Simulation summary

silica [Ima2, #46], +1.5% [100] uniaxial strain by HSE06@PBE -> computed band gap 7.4 eV [measured: unstrained SiO2 (phase not stated): band gap = 9.0 eV (300 K)]
CrLaGe₃ [P6₃/mmc, #194] by PBEsol -> computed band gap 0.0 eV [measured: band gap = 0 eV (hexagonal, metallic, no gap)]
ordered Ge₂.₅Si₀.₅N₄ [Pm, #6], biaxially strained by -2% in the (100) plane by r2SCAN -> computed band gap 3.1 eV
Ni₃Fe [P4/mmm, #123] by r2SCAN -> computed band gap 0.0 eV
antifluorite potassium telluride by PBEsol0 -> computed band gap 3.5 eV
AlGa₅N₆ [Cm, #8] by PBE -> computed band gap 2.0 eV
CdGeBr₆, two-dimensional (2D) nanosheet by HSE06 -> computed band gap 2.7 eV
SnHgAg₂ [F-43m, #216] by AM05 -> computed band gap 0.0 eV
hexagonal barium bromide by LDA -> computed band gap 3.6 eV
TaVSe₄ [P-6m2, #187], alternating spin-up and spin-down (0001) planes by PBE -> computed band gap 0.0 eV
PtHfS₄ [P2/m, #10], (100) plane strained biaxially by +2.4%, remaining dimensions unchanged by GW (G0W0 from LDA) (remark: doubtful: the step to a band edge, which was taken from another method's bands, may not hold here) -> computed band gap 1.4 eV
ordered Sn₀.₅Ge₀.₅S₀.₅Se₁.₅ [Pm, #6], biaxially strained by +0.8% in the (001) plane by PBE+D3(BJ) -> computed band gap 0.0 eV
cubic BaSnO3 [Pm-3m], -2.4% biaxial strain in the (110) plane by PBEsol -> computed band gap 1.0 eV [measured: unstrained BaSnO3 (cubic perovskite, Pm-3m): band gap = 2.95 eV (single crystal, optical transmission)]
cristobalite-type boron phosphate, -0.5% [100] uniaxial strain by PBE+D3(BJ) -> computed band gap 7.7 eV
NaAu2 [Fd-3m], -1% biaxial strain in the (001) plane by PBE -> computed band gap 0.0 eV
K₂SiBrI₅ [I4mm, #107] by B3LYP -> computed band gap 1.2 eV